Simulation summary

2H-NbS2
functional: r²SCAN+D3(BJ)
length of lattice vector a: 3.331 Å
c: 11.93 Å
crystallographic density D_x: 4.550 g/cm^3
average nearest-neighbor distance ⟨d_NN⟩: 2.470 Å
min. S–1NN distance: 2.470 Å
longest S bond length in the first coordination shell: 2.470 Å
expt.: a = 3.33, c = 11.95 Å (X-ray diffraction), density 4.41 g/cm³ (hexagonal)

Mo2 Te8 Ti1 W1 in Imm2, -2.4% uniaxial strain along [010]
functional: r²SCAN+rVV10
length of lattice vector a: 3.590 Å
b lattice parameter: 27.39 Å
c: 6.260 Å
crystallographic density D_x: 7.793 g/cm^3
average nearest-neighbor distance ⟨d_NN⟩: 2.729 Å
min. Mo–1NN distance: 2.728 Å

Ba2ScTaO6 in P4/mmm
functional: r2SCAN meta-GGA
length of lattice vector a: 4.108 Å
c: 8.335 Å
crystallographic density D_x: 7.043 g/cm^3
average nearest-neighbor distance ⟨d_NN⟩: 2.173 Å

MgMnTeO6 in P312, at 8 GPa
functional: DFT (PBEsol)
remark: not the ground state
length of lattice vector a: 4.916 Å
c: 4.378 Å
crystallographic density D_x: 5.488 g/cm^3
average nearest-neighbor distance ⟨d_NN⟩: 1.905 Å
min. Mg–1NN distance: 2.085 Å
longest Mg bond length in the first coordination shell: 2.085 Å

H1 I2 Lu1 in P63/mmc
functional: HSE06+D3
length of lattice vector a: 3.913 Å
average nearest-neighbor distance ⟨d_NN⟩: 2.665 Å
min. I–1NN distance: 3.071 Å
longest I bond length in the first coordination shell: 3.071 Å

Bi4 O12 Ti3 in I4/mmm, at 5 GPa
functional: r2SCAN meta-GGA
length of lattice vector a: 3.791 Å
c: 32.12 Å
crystallographic density D_x: 8.425 g/cm^3
average nearest-neighbor distance ⟨d_NN⟩: 2.024 Å
min. Bi–1NN distance: 2.275 Å
longest Bi bond length in the first coordination shell: 2.870 Å
expt.: Bi4 O12 Ti3 (Aurivillius, I4/mmm) at ambient pressure: a = 3.866 Å; Bi4 O12 Ti3 (tetragonal, I4/mmm) at ambient pressure: density 7.96 g/cm³

Mn1 Pd1 Pt1 Si1 in F-43m, at 4 GPa
functional: DFT (PBEsol)
length of lattice vector a: 6.025 Å
crystallographic density D_x: 11.68 g/cm^3
average nearest-neighbor distance ⟨d_NN⟩: 2.609 Å
mean bond length between the Si site and its 8 nearest neighbours: 2.609 Å

ordered In0.625Ga0.375Te in Pm, +1% biaxial strain in the (001) plane
functional: DFT (PBEsol)
length of lattice vector a: 4.447 Å
b lattice parameter: 4.358 Å
c: 23.27 Å
crystallographic density D_x: 6.642 g/cm^3
average nearest-neighbor distance ⟨d_NN⟩: 2.802 Å
min. Te–1NN distance: 2.700 Å

C6H11NO2 in Pna21, at 2 GPa
functional: r²SCAN+D3(BJ)
length of lattice vector a: 10.54 Å
b lattice parameter: 5.968 Å
c: 9.032 Å
crystallographic density D_x: 1.510 g/cm^3
average nearest-neighbor distance ⟨d_NN⟩: 1.109 Å
min. O–1NN distance: 1.256 Å

Ta2SnSe4 in Imm2, +2.4% biaxial strain in the (100) plane
functional: r2SCAN meta-GGA
length of lattice vector a: 3.432 Å
b lattice parameter: 16.39 Å
c: 6.214 Å
crystallographic density D_x: 7.569 g/cm^3
average nearest-neighbor distance ⟨d_NN⟩: 2.639 Å
min. Sn–1NN distance: 2.880 Å

Ir1 Ru3 Zr2 in R-3m
functional: r2SCAN meta-GGA
length of lattice vector a: 5.140 Å
c: 12.98 Å
crystallographic density D_x: 11.37 g/cm^3
average nearest-neighbor distance ⟨d_NN⟩: 2.729 Å
min. Ru–1NN distance: 2.570 Å
longest Ru bond length in the first coordination shell: 2.624 Å

Ba5 S6 Sn1 in C2/m, +1.5% biaxial strain in the (100) plane
functional: HSE06 hybrid DFT
length of lattice vector a: 7.651 Å
b lattice parameter: 13.61 Å
c: 7.849 Å
crystallographic density D_x: 4.315 g/cm^3
average nearest-neighbor distance ⟨d_NN⟩: 3.120 Å
min. Ba–1NN distance: 3.157 Å